- In2MgN2 (P63/mmc, hexagonal): r²SCAN magnetic moment 0.00 μB per atom
- RuCa4O6 (R-3c, rhombohedral), (11-20) surface, slab: large: the study of adsorption in HSE06 (starting from r2SCAN's structures) adsorption energy of H by HSE06 -0.74 eV
- Ba24RhB8O24P7 (P-3m1, trigonal): r²SCAN density 4.75 g/cm³, energy above competing phases 15 meV/atom, cohesive energy 5.51 eV/atom
- Al2O (P-3m1): r2SCAN+rVV10 theoretical band gap 0.00 eV
- Zr28CsSe30 (P-6, hexagonal): r²SCAN (remark: the magnetic order is undecided) magnetic moment 0.03 μB per atom
- Al3Cd2Be12Au16Cu2Ir10 (Cm, monoclinic): r²SCAN volume 13.7 Å³ per atom
- Ruddlesden–Popper In2La2BaO7, (110) surface: r²SCAN surface energy 1.15 J/m²
- NiMg (Cmcm, orthorhombic): r²SCAN volume 15.5 Å³ per atom
- Co2ZrScSi2 (P21/m, monoclinic): r²SCAN bulk modulus 148 GPa
- chalcopyrite CuBSe2 (I-42d, tetragonal): HSE theoretical band gap 2.38 eV
- Ti2MgO4 (Cmcm, orthorhombic), (023) surface: GGA-PBEsol surface energy 1.22 J/m²
- Ta18As5Se4 (P4/nmm, tetragonal): r2SCAN+rVV10 shear modulus 77 GPa, Young's modulus 183 GPa
- Ga2InTe3 (C2/m, monoclinic): r2SCAN+rVV10 volume 32.4 Å³ per atom
- KCuHfSe3 (Pnma): HSE theoretical least direct gap 1.16 eV, theoretical band gap with spin-orbit coupling 1.14 eV; vs measured: KCuHfSe3 (P21/m): band gap = 1.3 eV (powder, diffuse reflectance)
- AlNaGe (P4/nmm, tetragonal): r²SCAN magnetic moment 0.00 μB per atom
- SnHf3O8 (P2, monoclinic): r²SCAN (remark: without LO-TO splitting) highest zone-center phonon 775 cm⁻¹
- chalcopyrite silver indium diselenide: r2SCANh volume 28.0 Å³ per atom; vs measured: volume = 27.27 Å³/atom (diffraction)
- AlBeZnPN4 (Pna21, orthorhombic): r²SCAN bulk modulus 213 GPa
- Al2TaTi (Pmmn, orthorhombic): r²SCAN volume 16.2 Å³ per atom
- AuRa2I3 (P21/m, monoclinic), (001) surface: r2SCAN+rVV10 surface energy 0.36 J/m²
- Ni40Co39 (I4/m, tetragonal): r²SCAN magnetic moment 1.29 μB per atom
- SnGaPt (F-43m, cubic): r²SCAN density 10.62 g/cm³, energy above competing phases -6 meV/atom, cohesive energy 4.47 eV/atom, states at Fermi level 0.30 per eV per atom
- MgSnO3 (magnesium metastannate) (Ibca, orthorhombic), non-spin-polarized: HSE theoretical least direct gap 4.01 eV, density 5.56 g/cm³
- Y4Rh3Pt9 (R-3m): r²SCAN formation energy -0.92 eV per atom